With r²SCAN, we obtain for scheelite-type CaMoO4 in I41/a (+3% biaxial strain in the (110) plane, other dimensions held) an average nearest-neighbor distance of 1.897 Å, a shortest center-to-vertex distance in the Mo coordination polyhedron of 1.779 Å and a longest Mo bond length in the first coordination shell of 1.782 Å. With rev-vdW-DF2, we obtain for InPd in P63/mmc (on the lattice of InCu) a frequency of the lowest Γ-point optical mode (negative values denote imaginary frequencies) of 102.6 cm^-1. With DFT-LDA, we obtain for Ra2YAsO6 in Fm-3m, no. 225 (remark: doubtful: it includes the strain energy of another functional's geometry) a ΔH_f of -2.95 eV/atom. Calculations on ordered GaP0.625Sb0.375 in Pm, no. 6 with PET-OMAD-S (machine-learned potential) yield a frequency of the lowest Γ-point optical mode (negative values denote imaginary frequencies) of 38.54 cm^-1. With PET-OMat-S (machine-learned potential), we obtain for La3RuBi in R3m, no. 160 an atomic volume of 33.0 Å3/atom. Calculations on K2Pd3Se4 in Fmmm with rMS-RPBEl yield a calculated E_g^dir of 1.278 eV. Calculations on Sr4Rh4PbSi3 in I4mm, no. 107 with r2SCAN+SOC yield a ΔH_f of -0.73 eV/atom. Calculations on CsMg4PAs2 in P4/mmm, no. 123 (under biaxial strain of +2% in the (100) plane, other dimensions fixed) with GGA-PBEsol (remark: doubtful) yield a direction-averaged optical dielectric constant of 7.316 and a directionally averaged long-wavelength refractive index of 2.705. Calculations on ordered ScAgAl0.25In0.75 in Imm2, no. 44 with optB88-vdW (remark: doubtful: it includes the strain energy of another functional's geometry) yield a ΔH_f of -0.35 eV/atom. Calculations on SrCaLa2Au in P4/mmm (on the lattice of SrCaLa2Rh) with vdW-DF-cx yield a N(E) within ~0.2 eV of E_F of 1.363 states/eV per atom. Calculations on Zr5CN4 in P-6m2, no. 187 with MACE-MPA-0 (machine-learned potential) yield an atomic volume of 12.6 Å3/atom. With mTASK, we obtain for ordered GaP0.2As0.8 in R3m, no. 160 a calculated E_g^dir of 1.783 eV. In the lab, GaP0.2As0.8 (alloy, F-43m) shows a band gap of 1.67 eV (polycrystal, 1e+17 carriers per cm³, 300 K, direct, electroreflectance). With HISS, we obtain for In2SnSTe2 in P3m1 an atomic volume of 29.2 Å3/atom. Calculations on WRuCoPd in Pmmm with GGA-PBEsol yield a N(E) within ~0.2 eV of E_F of 0.625 states/eV per atom, an average Fermi velocity of 3.371 10⁵ m/s, a spin polarisation of the electronic states near the Fermi level of -10.98 %, an isotropic shear modulus μ (Hill approximation) of 156.6 GPa, an aggregate Young's modulus Y (VRH) of 398.6 GPa and a largest local magnetic moment (spin contribution) of 0.700 μB. With DFT-LDA, we obtain for Ba3Rh6Zn2Cd in C2/m, no. 12 (remark: doubtful: it includes the strain energy of another functional's geometry) a ΔH_f of -0.18 eV/atom. With HSE, we obtain for Sc3ZnGa2 in P4/mmm (remark: doubtful: it includes the strain energy of another functional's geometry) a ΔH_f of -0.58 eV/atom. With r²SCAN, we obtain for ordered Cs0.25K0.75H in I4/mmm, no. 139 (biaxially strained by +1.6% in the (001) plane) a unit-cell edge length a of 6.011 Å, a c of 11.61 Å, a mass per unit volume of 2.013 g/cm^3, an average nearest-neighbor distance of 2.842 Å, a shortest center-to-vertex distance in the Cs coordination polyhedron of 3.005 Å and a longest Cs bond length in the first coordination shell of 3.097 Å. With GGA-PBEsol, we obtain for ScInAlN3 in P-3m1, no. 164 a ΔH_f of -0.99 eV/atom. With rVV10+SOC, we obtain for NiC2N2S2 in P-1, no. 2 a largest local magnetic moment (spin contribution) of 1.293 μB and a highest atom-resolved orbital moment m_L in absolute value of 0.096 μB. Measurements on NiC2N2S2 (C2/m) find an ordered moment of 1.75 μB (for Ni, at 1.5 K, by neutron diffraction, on a powder). Calculations on Cd2SiO4 (cadmium orthosilicate) in I-42d, no. 122 (in the unit cell of Zn2SiO4) with MS-B86bl yield a calculated bandgap energy of 2.05 eV. With rVV10, we obtain for TaS2 in R-3m (-2.4% biaxial strain in the (0001) plane) a N(E) within ~0.2 eV of E_F of 0.476 states/eV per atom, an average Fermi velocity of 5.402 10⁵ m/s, an E_strain of 13.83 meV atom⁻¹ and a mean in-plane stress σ_∥ (positive = tensile) of -4.730 GPa. Calculations on ordered Hf0.75Zr0.25VSn in Amm2, no. 38 with r²SCAN yield a N(E) within ~0.4 eV of E_F of 0.630 states/eV per atom and a highest Gamma-point phonon wavenumber of the calculated cell of 279.3 cm^-1. Calculations on ZnS (zinc sulfide) in P3m1, no. 156 (under biaxial strain of -1.5% in the (10-10) plane, other dimensions fixed) with r²SCAN (remark: without LO-TO splitting) yield a highest optical phonon frequency at Γ of 355 cm^-1. In experiments on unstrained ZnS (F-43m), the highest zone-centre phonon is 278 cm⁻¹ (at 16 K, by Raman scattering). With DFT-LDA, we obtain for LuB in P2_1/m, no. 11 a N(E) within ~0.4 eV of E_F of 0.598 states/eV per atom.